DFT results

DFT-r2SCAN gives SnLiCsBr4Cl2 [C2] ((001) biaxial strain, ε∥ = -3%, ε⊥ = 0) (remark: without LO-TO splitting) a highest phonon wavenumber at q = 0 (without LO–TO splitting) of 310 1/cm.
Experimentally, CO2 (alpha-CO2 (cubic), Pa-3) has a highest zone-centre phonon of 2344 cm⁻¹ (film, 65 K, infrared transmission spectroscopy). DFT-r2SCAN gives carbon dioxide [Cc] (remark: without LO-TO splitting) a highest phonon wavenumber at q = 0 (without LO–TO splitting) of 1230 1/cm.
SevenNet-l3i5 (machine-learned potential) predicts that Au2Pd [C2/m] (remark: without LO-TO splitting) has a highest phonon wavenumber at q = 0 (without LO–TO splitting) of 144 1/cm.
HSEsol gives ZrNiCuIn [F-43m] (remark: without LO-TO splitting) a highest phonon wavenumber at q = 0 (without LO–TO splitting) of 207 1/cm.
SevenNet-0 (machine-learned potential) predicts that PdCoV6 [Pm-3] (remark: without LO-TO splitting) has a highest phonon wavenumber at q = 0 (without LO–TO splitting) of 235 1/cm.
DFT-PBEsol predicts that AlBN2 [Pmn2_1] (remark: without LO-TO splitting) has a highest phonon wavenumber at q = 0 (without LO–TO splitting) of 993 1/cm.
DFT-PBEsol predicts that ordered Mg0.6Zn0.4Te [I-4m2] (+2.25% uniaxial strain parallel to [001]) (remark: without LO-TO splitting) has a highest phonon wavenumber at q = 0 (without LO–TO splitting) of 296 1/cm.
DFT-r2SCAN gives Pt3CoSi8 [Pm-3m] (remark: without LO-TO splitting) a highest phonon wavenumber at q = 0 (without LO–TO splitting) of 433 1/cm.
DFT-PBEsol gives ZnAgSr [P4/nmm] (remark: without LO-TO splitting) a highest phonon wavenumber at q = 0 (without LO–TO splitting) of 151 1/cm.
r²SCAN+D3(BJ) predicts that GeH3Cl [Cmc21] (at 4.5 GPa) (remark: without LO-TO splitting) has a highest phonon wavenumber at q = 0 (without LO–TO splitting) of 2303 1/cm.
DFT-HSE06 predicts that ordered In0.25Al0.75P0.75Sb0.25 [Pmm2] (biaxial ε∥ = +1.5%, (001) plane) (remark: without LO-TO splitting) has a highest phonon wavenumber at q = 0 (without LO–TO splitting) of 422 1/cm.
SevenNet-l3i5 (machine-learned potential) predicts that ordered In0.75Al0.25As0.5Sb0.5 [Cmm2] (+1% uniaxial deformation along [010], cell otherwise fixed) (remark: without LO-TO splitting) has a highest phonon wavenumber at q = 0 (without LO–TO splitting) of 305 1/cm.
DFT-PBEsol gives ordered Sn0.375Si0.125Ge0.5 [Amm2] (remark: without LO-TO splitting) a highest phonon wavenumber at q = 0 (without LO–TO splitting) of 333 1/cm.
DFT-PBEsol gives Pd2V [Immm] (-2.4% uniaxial strain parallel to [001]) (remark: without LO-TO splitting) a highest phonon wavenumber at q = 0 (without LO–TO splitting) of 238 1/cm.
N12 gives ZnCu2GeS3Te [Cm] (remark: without LO-TO splitting) a highest phonon wavenumber at q = 0 (without LO–TO splitting) of 353 1/cm.
DFT-r2SCAN predicts that Cd2RuHf3 [P4/mmm] (remark: without LO-TO splitting) has a highest phonon wavenumber at q = 0 (without LO–TO splitting) of 166 1/cm.